Calculated properties

We ran HSE06 with spin-orbit coupling on monoclinic nickel diphosphide (r2SCAN-optimized structure) and found that its theoretical band gap is 1.1 eV. In experiments on NiP2 (C2/c), the band gap is 0.73 eV (optical absorption edge at room temperature). We ran DFT-r2SCAN on thallium lead iodide (TlPbI3) (Cmcm, No. 63) and found that its theoretical band gap is 2.5 eV. As measured, it has a band gap of 2.3 eV (indirect). When δ-Y2S3 (P21/m) is calculated with r²SCAN+D3, the theoretical band gap is 1.8 eV. Measurements on Y2S3 (P21/m) find a band gap of 2.58 eV (monoclinic). We ran HSEsol on bismuth copper oxyselenide (BiCuOSe) (P4/nmm, No. 129) and found that its theoretical band gap is 1.1 eV. Measurements on it find a band gap of 0.8 eV (ZrCuSiAs type). When zircon-type scandium phosphate is calculated with vdW-DF3-opt2, the theoretical band gap is 4.6 eV. In the lab, ScPO4 (I41/amd) shows an optical gap of 7.0 eV (single crystal, excitonic). When zinc-blende silver iodide is calculated with r²SCANh, the theoretical band gap is 2.5 eV. In experiments on it, the band gap is 2.82 eV (sphalerite, 300 K, direct). We ran HISS on 2H-zinc sulfide (r2SCAN-optimized structure) and found that its theoretical band gap is 4.0 eV. Experiment gives it a band gap of 3.91 eV (2H, 2 K, gap at Gamma). When zinc-blende gallium nitride is calculated with revPBE+D3, the theoretical band gap is 1.7 eV. In the lab, it shows a band gap of 3.27 eV (sphalerite).